fergusonite YNbO4 (C2/c), Mn substituting for Nb, 1 in 4 by DFT-HSE06 => calculated widest gap near the Fermi level 3.493 eV, calculated gap between filled and empty levels 3.493 eV, net spin moment of the cell 2 μB, largest spin moment on one atom 1.705 μB; vs experimental value: YNbO4 (C2/c): optical gap 4.4 eV (at an unstated temperature, from Tauc plots of transmittance, on a single crystal)
CaBaAs2 (P-6m2), Ge dopant on an As site, 1 out of 16 by SCAN0 (remark: doubtful) => calculated widest gap near the Fermi level 0.655 eV, calculated gap between filled and empty levels 0.655 eV
SnCdNa2Cl6 (R3) by DFT-r2SCAN => calculated widest gap near the Fermi level 3.169 eV, calculated gap between filled and empty levels 3.169 eV
Bi2SO6 (C2/c), H dopant on an O site (site 1 of 3), 4.17% H doping by ωB97X (remark: doubtful) => calculated widest gap near the Fermi level 6.005 eV
AlGaN2 (R3m), O dopant on a N site (next to 1 Al and 3 Ga), 1 out of 16 by DFT-PBEsol => calculated widest gap near the Fermi level 2.063 eV, calculated gap between filled and empty levels 0.000 eV
orthorhombic perovskite SnCdO3 by evGW0@r²SCAN => calculated widest gap near the Fermi level 2.582 eV, calculated gap between filled and empty levels 2.582 eV; vs experimental value: band gap 3.0 eV (powder)
InGaAl2P4 (P-4m2), Pb substituting for Al (site 3 of 3), 1 in 8 by BLYP => calculated widest gap near the Fermi level 0.641 eV, calculated gap between filled and empty levels 0.000 eV
Ga4CaO7 (C2/c) by RS-DDH => calculated widest gap near the Fermi level 5.774 eV, calculated gap between filled and empty levels 5.774 eV
Ga2CuLiSe4 (I-42m), Te dopant on a Se site, 12.5% Te doping by DFT-PBEsol => calculated widest gap near the Fermi level 0.215 eV, calculated gap between filled and empty levels 0.215 eV
Ag4Te11SI4 (P1), intermediate pair by DFT-r2SCAN => calculated widest gap near the Fermi level 1.174 eV, calculated gap between filled and empty levels 1.174 eV
In4PAs2Sb (P-42m), neutral Sb-on-As antisite defect, 32-atom supercell by DFT-HSE06 => calculated widest gap near the Fermi level 0.332 eV, calculated gap between filled and empty levels 0.332 eV
ferroelectric TaLiO3 by r²SCAN+D3(BJ) => calculated widest gap near the Fermi level 4.402 eV, calculated gap between filled and empty levels 4.402 eV; vs experimental value: band gap 4.6 eV
M-type LuTaO4 (C2/c) by HSE12 => calculated widest gap near the Fermi level 6.145 eV, calculated gap between filled and empty levels 6.145 eV
β-GaS (P6_3/mmc) by DD-RSH-CAM => calculated widest gap near the Fermi level 2.730 eV, calculated gap between filled and empty levels 2.730 eV; vs experimental value: band gap 2.5 eV
HfZnN2 (P3m1), Ge dopant on a N site (6-fold site), 1 out of 18 by mTASK => calculated widest gap near the Fermi level 1.134 eV
SnLiBr3 (P-1), I dopant on a Br site (next to 1 Li), 1 out of 18 by r²SCANh => calculated widest gap near the Fermi level 3.357 eV, calculated gap between filled and empty levels 3.357 eV